Simulation summary

Nb$_2$MgO$_5$ (No. 63), constrained to the MgTi$_2$O$_5$ lattice
functional: PBEsol+DMFT
highest long-lived on-site d-electron moment in the paramagnetic (PM) phase: 0.095 μB
largest instantaneous d-electron local moment: 1.389 μB

CdLaY (Cmcm)
functional: rev-vdW-DF2
density of states within about 0.2 eV of the Fermi energy: 0.989 states/eV per atom

In$_2$Au$_4$La (No. 139)
functional: r2SCAN
E$_{form}$: -0.57 eV/atom

ZnSe (P3m1)
functional: r2SCANh
theoretical E$_g$^dir: 2.519 eV
experiment: ZnSe (cubic, F-43m): band gap 2.67 eV (300 K)

MgCu2Sn (Fm-3m)
functional: mBEEF
volume: 15.7 A^3/atom

Ir$_2$YB$_2$ (No. 70)
functional: r2SCAN+SOC
theoretical bandgap energy: 0.00 eV

CuInLa$_2$ (No. 225)
functional: HSE06
density of states within about 0.2 eV of the Fermi energy: 0.712 states/eV per atom
mean carrier speed at the Fermi energy: 2.735 10⁵ m/s
VRH shear modulus G: 19.50 GPa
aggregate Young's modulus Y (VRH): 51.59 GPa
C$_{11}$: 68.49 GPa
C$_{12}$: 38.64 GPa

ZnCd$_2$O$_3$ (No. 9), at 2.5 GPa
functional: PBEsol
lowest optical-branch frequency at the BZ center (negative for an imaginary mode): 46.21 1/cm

Cd$_2$SrCs$_2$S$_4$ (No. 12)
functional: PBEsol
E$_{form}$: -1.23 eV/atom

Al$_3$GaN$_3$As (No. 156)
functional: LAK
density of states within about 0.2 eV of the Fermi energy: 0.055 states/eV per atom

Pt$_2$Nb (No. 71), (001)-plane biaxial strain: +1.6%
functional: PET-MAD-S 1.6 (machine-learned potential)
volume: 16.2 A^3/atom
experiment: unstrained Pt2Nb (Immm): volume 15.60 Å³/atom (diffraction)

Zn$_2$AgPt (No. 225)
functional: PET-OMAD-S (machine-learned potential)
C$_{11}$: 144.7 GPa
C$_{12}$: 145.4 GPa
C$_{44}$: 74.43 GPa

BiSbO3 (Pna21), +3% uniaxial strain along [100], other dimensions held
functional: HSE06
theoretical E$_g$^dir: 3.359 eV

CuAu$_5$ (No. 47)
functional: PBEsol
density of states within about 0.2 eV of the Fermi energy: 0.283 states/eV per atom
ħω_p (directional average): 8.445 eV
direction-averaged ρλ: 8.590 10⁻¹⁶ Ω m²

MgSnBr6 (R-3), +3% biaxial strain in the (0001) plane, other dimensions held
functional: r2SCAN+D3(BJ)
E$_{strain}$: 8.186 meV atom⁻¹
mean in-plane stress σ$_∥$ (positive = tensile): 1.398 GPa

3R-tungsten disulfide (No. 160)
functional: HLE17
theoretical bandgap energy: 1.18 eV
experiment: optical gap 2.07 eV (3R)

Al$_2$InP$_2$Sb (No. 8)
functional: PET-OMat-S (machine-learned potential)
VRH shear modulus G: 33.91 GPa
aggregate Young's modulus Y (VRH): 85.95 GPa
ν$_H$: 0.267
Vickers hardness predicted by an empirical model: 5.121 GPa
longitudinal acoustic velocity (polycrystalline average): 5.266 km s⁻¹
transverse sound velocity v$_t$ of the polycrystalline aggregate: 2.968 km s⁻¹

PdGeSe4 (P2/m)
functional: r2SCAN+D3(BJ)
lowest optical-branch frequency at the BZ center (negative for an imaginary mode): 91.68 1/cm

PbSiC (No. 8)
functional: r2SCAN
volume: 22.5 A^3/atom

Ga2AlN3 (P3m1), -1.5% uniaxial strain along [0001]
functional: PET-MAD-S 1.6 (machine-learned potential)
average κ$_L$ at 300 K: 144.0 W m⁻¹ K⁻¹
lattice thermal conductivity perpendicular to the c axis at 300 K: 158.6 W m⁻¹ K⁻¹
κ$_L$,c(300 K): 114.9 W m⁻¹ K⁻¹
direction-averaged lattice contribution to the thermal conductivity at 300 K with every element isotopically pure: 162.0 W m⁻¹ K⁻¹

Pb6SiO8 (F-43m)
functional: HSE06
theoretical bandgap energy: 3.13 eV

TiSiS$_4$ (No. 141)
functional: PBEsol
average electron effective mass: 1.19 m₀

SrRaSeTe (No. 160), constrained to the BaSrSeTe lattice
functional: HSE06
average nearest-neighbor distance ⟨d$_{NN}$⟩: 3.256 angstrom
avg. NN distance at the Ra site (6 neighbors): 3.424 angstrom

TaSiP (P4/nmm)
functional: r2SCAN
density of states within about 0.2 eV of the Fermi energy: 0.217 states/eV per atom